Crystal  Symmetry  System  Method  Remark  Result  expt.
La2NiPd3Zn3Ge3  P3m1  -  DFT (r2SCAN)  doubtful: it includes the strain energy of another functional's geometry  energy of mixing from La2Pd4Zn3Ge3 and La2Ni4Zn3Ge3 in the P6/mmm structure 10.32 meV/atom  -
ordered InP0.5As0.5  R3m  (11-20) facet, 8.5 Å thick film  DFT (LDA)  -  ionization energy 5.15 eV  -
InAlGaAs3  C2221  -  DFT (PBEsol)  -  theoretical smallest direct gap 0.518 eV  -
rock salt zirconium(III) nitride  Fm-3m  substitutional carbon on the nitrogen site, substitution level 1/16  DFT (PBE)  -  density of states within about 0.4 eV of the Fermi level 0.304 states/eV per atom  -
HfTiSn2O8  Imm2  -  DFT (PBEsol)  -  energy of mixing from HfTi3O8 and HfSn3O8 in the Immm structure 25.91 meV/atom  -
RhNiPb4  I422  -  DFT (r2SCAN)  -  volume 21.9 Å³ per atom  -
baddeleyite (zirconium(IV) oxide)  -  (001) facet, 10.6 Å thick film  HSE06@PBE  -  theoretical band gap 5.81 eV  bulk ZrO2 (P21/c): band gap 5.5 eV
ordered ZnS0.6Se0.4  R3m  (11-20) facet, 7.7 Å thick film  DFT (PBEsol)  -  ionization energy 6.00 eV  -
ordered Mg0.8Zn0.2O  R-3m  substitutional aluminum on the magnesium site (site 2 of 2), substitution level 1/16  DFT (PBEsol)  -  lattice constant a 2.993 Å; lattice constant c 36.76 Å; mean distance from the doped site to its 6 nearest neighbours 1.973 Å; change in volume per atom 0.983 %  -
bismuth tellurium iodide (BiTeI)  P3m1  neutral vacant bismuth site, vs. pure elements, 27 atoms/cell  MACE-MPA-0+D3(BJ) (machine-learned potential)  -  formation energy 2.45 eV  -
IrPt4  I4/m  (001) facet, 7.9 Å thick film  PW91  -  work function 5.71 eV  -
Cd4STe2Se  Pmm2  -  DFT (LDA)  -  theoretical widest gap near the Fermi level 0.365 eV; theoretical gap between filled and empty levels 0.365 eV  -
ordered GaP0.5Sb0.5  -  (11-20) film, around 8 angstroms thick, outermost antimony swapped out for bismuth  DFT (LDA)  -  ionization energy 4.91 eV  -
In3Al2NAs4  Cm  substitutional gallium on the aluminum site (site 2 of 2), substitution level 1/6  DFT (LDA)  doubtful: it includes the strain energy of another functional's geometry  substitution energy 0.33 eV  -
ZrWS4  Pc  -  DFT (PBE)  -  density of states within about 0.4 eV of the Fermi level 0.442 states/eV per atom  -
CdMg4ZnSe6  P3m1  -  SevenNet-0 (machine-learned potential)  -  bulk modulus 47 GPa  -
ZrSe2  -  sheet  PW91  -  electron affinity 5.14 eV  -
ordered Cd0.5Zn0.5Te  I-42d  (110) facet, 8.9 Å thick film  DFT (PBEsol)  -  surface energy 0.30 J/m²  -
Y3Sc2InN6  Cm  -  DFT (PBEsol)  -  electron effective mass 0.23 electron masses  -
cadmium metagermanate (CdGeO3)  R-3c  (11-20) facet, 7.9 Å thick film  rev-vdW-DF2  -  theoretical smallest direct gap 1.005 eV  -
half-Heusler MgCuSn  -  -  DFT (LDA)  -  density of states within about 0.4 eV of the Fermi level 0.324 states/eV per atom  -
nickel disilicide (NiSi2)  -  (111) film, around 9 angstroms thick, outermost silicon swapped out for molybdenum  DFT (PBE)  -  work function 4.00 eV  -
In3Al2GaN6  P31m  -  PET-OMat-S (machine-learned potential)  -  shear modulus (Hill average) 78.22 GPa; Young's modulus (Hill average) 198.6 GPa; highest zone-centre vibration of the computed cell 684.3 cm⁻¹; energy of mixing from InGaN2 and InAlN2 in the P3m1 structure -1.463 meV/atom; Poisson's ratio (Hill average) 0.270; Vickers hardness (empirical estimate) 11.81 GPa  -
PdNiGe2  Pmn21  -  DFT (PBE)  -  density of states within about 0.4 eV of the Fermi level 0.336 states/eV per atom  -